Simulation summary

With the RPA on a reaction (on r2SCAN's orbitals, with some energies from r2SCAN), we obtain for TaNbO4 (P21) (reaction: anode_Li) (remark: from its rivals) a RPA average voltage vs. Li down to 0.05 V of 0.98 V.
With r2SCAN+rVV10, we obtain for Mg2ZnAs2 (P3m1, #156) a calculated VBM–CBM gap of 0.96 eV.
With HSE06, we obtain for YAgHg2F8 (I422, #97) a calculated direct band gap of 2.52 eV.
With r2SCAN, we obtain for Co2GaAl (Fm-3m) a B0 of 178 GPa.
With r2SCAN+rVV10, we obtain for Mg3(BO3)(OH)2F (P21/m, #11) a calculated VBM–CBM gap of 4.52 eV.
Calculations on SrCu3Mn4O12 (Im-3, #204) with r2SCAN+U yield a B0 of 216 GPa.
Calculations on FeN (F-43m) with r2SCAN yield a B0 of 168 GPa. In the lab, FeN (P63/mmc) shows a bulk modulus of 185 GPa (single crystal, single-crystal synchrotron XRD in a diamond anvil cell).
With r2SCAN, we obtain for Co4Al (I4/m, #87) a cell volume per atom of 11.3 Å3/atom.
Calculations on Zn2PN3 (Cmc21) with r2SCAN+rVV10 yield a formation enthalpy of -0.60 eV atom⁻¹.
Calculations on Lu2V2O7 (C2/m, #12) with HSE06 yield a cell volume per atom of 13.8 Å3/atom.
With r2SCAN, we obtain for K2Al2O(OH)6 (Aea2) a calculated VBM–CBM gap of 5.26 eV.
With r2SCAN, we obtain for the (130) Nb3N2 surface (Immm, #71) a surface formation energy of 1.62 J m⁻².
With HSE06, we obtain for yttrium oxide carbodiimide (P63/mmc, #194) a calculated direct band gap of 5.19 eV.
With r2SCAN, we obtain for ZrGe3 (Cmcm) a B0 of 108 GPa.
With HSE06 with spin-orbit coupling, we obtain for CuCdAlS3 (Cm, #8) an offset of the lowest direct bandgap above the fundamental bandgap (HSE06 hybrid functional with spin–orbit interaction) of 0.00 eV and a HSE06 band gap reduction due to spin-orbit coupling of 0.00 eV.
Calculations on the (01-1) CNS2F5 surface (P-1, #2) with r2SCAN+rVV10 yield a surface formation energy of 0.10 J m⁻².
With r2SCAN, we obtain for the (100) Ba4P2O surface (Cmce, #64) a surface formation energy of 0.50 J m⁻².
Calculations on ordered Rb0.5K0.5S (P-62m, #189) with r2SCAN+rVV10 yield a cell volume per atom of 31.9 Å3/atom.
Calculations on Mn2PdB (Cmcm, #63) with r2SCAN yield a ρ_calc of 7.90 g/cm^3, a decomposition energy (negative if stable) of 257 meV per atom, an E_coh of 4.44 eV atom⁻¹ and a N(EF) of 0.38 per eV per atom.
Calculations on Sc2In (P63/mmc, #194) with r2SCAN yield a B0 of 71 GPa.
With r2SCAN, we obtain for Ca3Mo2O7 (Cmc21, #36) (species: H2O O2) an exothermicity of the H2O uptake reaction of 1.15 eV per molecule, a first-step gravimetric H2O capacity of 3.3 %, an exothermicity of the O2 uptake reaction of 6.53 eV per molecule and a first-step gravimetric O2 capacity of 7.5 %.
With r2SCAN, we obtain for RbYTe2 (P63/mmc, #194) a shear modulus of 18 GPa and a Young's modulus of 45 GPa.
Calculations on Ba3Sc2O7 (I4/mmm, #139) with r2SCAN yield a formation enthalpy of -3.02 eV atom⁻¹.
Calculations on LiAsSe2 (Cc) with the RPA on formation and cohesion (on r2SCAN's orbitals) yield a RPA atomization energy per atom of 2.90 eV atom⁻¹ and a formation energy in the random phase approximation of -0.65 eV atom⁻¹.
Calculations on lizardite (Mg3Si2O5(OH)4) (P31m, #157) with r2SCAN+rVV10 yield a net magnetization of 0.00 μ_B/atom.
Calculations on chalcopyrite magnesium germanium diarsenide with diffusion Monte Carlo on cohesion (with LDA's fixed nodes) yield an E_coh (DMC) of 3.15 eV atom⁻¹.
Calculations on TiOs3 (P63/mmc, #194) (spin polarization neglected) with r2SCAN yield a cell volume per atom of 14.3 Å3/atom.
Calculations on CrAl3 (I4/mmm, #139) with r2SCAN yield a B0 of 101 GPa.
With r2SCAN, we obtain for the (001) CaCu2P2 surface (I4/mmm, #139) a surface formation energy of 0.64 J m⁻².
Calculations on Y2Ir2Ge (Immm, #71) with derived from r2SCAN and from the RPA on formation and cohesion (on r2SCAN's orbitals) yield a RPA correction to the DFT formation energy of 0.03 eV atom⁻¹.
With derived from the RPA on the volume (on r2SCAN's orbitals), we obtain for BaLa2H7 (I4/mmm, #139) a density (RPA) of 4.791 g/cm^3.
With r2SCAN, we obtain for KNa2PS4 (I-42m, #121) a ρ_calc of 2.03 g/cm^3 and an E_coh of 3.37 eV atom⁻¹.